Simulation summary

[PBE] MnS8Ta4 (P63/mmc, No. 194), neutral vacancy on the tantalum sublattice (site 2 of 2), 26-atom supercell (remark: doubtful): D(E) averaged from about 0.4 eV below to about 0.4 eV above E_F = 0.413 states/eV per atom, spin polarization near E_F = 24.69 %
[r2SCAN] magnesium silicon nitride(11-20) surface (P3m1, No. 156), thickness t = 9.3 Å: EA = 2.70 eV
[PBE] Ge2O6Ti(001) surface (C2, No. 5), thickness t = 5.9 Å (remark: doubtful): average nearest-neighbour interatomic distance = 1.715 Å, extent of the slab's atomic coordinates along the surface normal = 4.639 Å, minimum nearest-neighbour distance = 1.646 Å
[LDA] Zr3CN2 (P-3m1) (remark: doubtful: it includes the strain energy of another functional's geometry): E_form = -1.97 eV per atom
[PBEsol] Al3O6Sc (R3, No. 146): S-wave velocity of the polycrystalline material = 5.476 km/s, Debye temperature from elastic constants = 864.7 K
[PBE] CdZnTe2 (R3m): cell volume per atom = 32.8 Å^3/atom
[PBE] Ti2NbAl3 (P-3m1): D(E) averaged from about 0.2 eV below to about 0.2 eV above E_F = 0.646 states/eV per atom
[AM05] NiH (Fm-3m): theoretical band gap = 0.00 eV
[PBE] NiCuSe2S2 (P2/m), (110) surface, 5.8 Å film: electron work function = 5.02 eV
[HSE06@PBE] wurtzite GaP (P63mc): theoretical band gap = 2.16 eV [measured: GaP (wurtzite, P63mc): band gap 2.13 eV (nanostructure, 4 K)]
[PBEsol] ordered Nb0.5Ta0.5TiSi2 (Pmmm, No. 47), neutral niobium antisite on the silicon site (site 2 of 2), 32-atom supercell: D(E) averaged from about 0.4 eV below to about 0.4 eV above E_F = 0.585 states/eV per atom
[HSE06@PBE] β-GaS (P63/mmc), sheet, 1 layer: theoretical band gap = 3.33 eV [measured: GaS (hexagonal layered, P63/mmc): optical gap 3.02 eV (few layers, film, 2 layers, UV-visible absorption spectroscopy)]
[PBEsol] cadmium metal(101) surface (I4/mmm, No. 139), thickness t = 13.9 Å: surface energy γ = 0.73 J m⁻² [measured: Cd (phase not stated): mean surface energy 0.67 J/m² (573 K)]
[PBEsol] HfN3Ti2 (P-3m1, No. 164) (remark: without LO-TO splitting): highest-frequency Γ mode without LO–TO splitting = 577 1/cm
[PBEsol] AgAl3Cu2O6(100) surface (C2/m, No. 12), thickness t = 6.5 Å: ionization energy = 5.57 eV
[PBE+D3(BJ)] cadmium(II) chloride (R-3m, No. 166), isolated sheet, 1 ML: cleavage energy E_cl = 0.19 J m⁻²
[HSE06] ordered Zr0.25Ti0.75O2 (P1, No. 1), neutral vacancy on the oxygen sublattice (site 6 of 8), 24-atom supercell: theoretical largest energy gap near the Fermi level = 2.869 eV, theoretical ε(lowest unoccupied) − ε(highest occupied) = 1.047 eV
[PBE] ordered Si0.5Sn0.375Ge0.125 (P-43m, No. 215): theoretical band gap = 0.00 eV
[PBE+D3(BJ)] BO2N (Pmm2): lattice parameter a = 2.343 Å, unit-cell parameter b = 2.763 Å, unit-cell edge length c = 5.465 Å, mass per unit volume = 2.667 g/cm3, average nearest-neighbour interatomic distance = 1.442 Å, average interlayer distance d = 5.465 Å
[PBEsol] ordered PtCd0.5Zn0.5(110) surface (P4/mmm, No. 123), thickness t = 8.2 Å: electron work function = 4.65 eV
[rev-vdW-DF2] ordered W0.5Mo0.5Se1.25Te0.75 (Cm, No. 8), neutral tellurium antisite on the selenium site (site 1 of 5), 24-atom supercell: average outward displacement of the defect's nearest neighbors = 0.050 Å, displacement d_max of the most displaced host atom = 0.081 Å
[AM05] magnesium stannide (P-62m, No. 189): theoretical band gap = 0.00 eV [measured: Mg2Sn (Fm-3m): band gap 0.36 eV]
[PBEsol] Si5Sn(11-20) surface (P3m1, No. 156), d_slab = 8.0 Å, hydrogen termination: ionization energy = 4.66 eV
[LDA] HfS3SeSn (P3m1, No. 156), substitutional niobium impurity at the hafnium site, substituted fraction x = 1/4 (remark: doubtful): total spin moment m_s of the cell = 0.055 μ_B, largest single-site spin moment (m_max) = 0.025 μ_B
[PET-OMAD-S (machine-learned potential)] B2 RhAl (Pm-3m), (110) surface, 12.7 Å film: surface energy γ = 1.90 J m⁻²
[PBE+D3(BJ)] Bi3S6Sb, isolated sheet (remark: doubtful: it includes the strain energy of another functional's geometry): enthalpy of mixing from the two-dimensional end members Sb2S3 and Bi2S3 of the same structure type = 12.42 meV per atom
[PBE+D3(BJ)] BiSbSeTe2, sheet: EA = 3.73 eV
[HSE06] 2H-SSeW, isolated sheet, 1 ML (remark: doubtful): ionization energy = 5.47 eV
[LDA] ordered Sc0.75In0.25N (I4/mmm, No. 139), neutral nitrogen interstitial, 32-atom supercell: total spin moment m_s of the cell = 0.977 μ_B, largest single-site spin moment (m_max) = 0.324 μ_B
[PBE] magnesium sulphide (P63mc, No. 186), substitutional silver impurity at the magnesium site (site 2 of 2), substituted fraction x = 1/16 (remark: doubtful: the moment doesn't fit the electron count, so bands are partly filled on this k-mesh): total spin moment m_s of the cell = 0.846 μ_B, largest single-site spin moment (m_max) = 0.198 μ_B
[r2SCAN] FePt3 (P4/mmm, No. 123), substitutional gold impurity at the platinum site (site 1 of 2), substituted fraction x = 1/24: D(E) averaged from about 0.4 eV below to about 0.4 eV above E_F = 0.710 states/eV per atom, total spin moment m_s of the cell = 0.000 μ_B, largest single-site spin moment (m_max) = 3.631 μ_B
[r2SCAN] NbSSe (P-3m1, No. 164), substitutional tungsten impurity at the niobium site, substituted fraction x = 1/8 (remark: doubtful: it includes the strain energy of another functional's geometry): ΔE_sub = 1.03 eV